Benchmark for Sr8Mn3N9 (P21/c)

Volume
- calculated, r2SCAN: 18.14 Å³/atom
- lab: 18.43 Å³/atom (293 K, diffraction)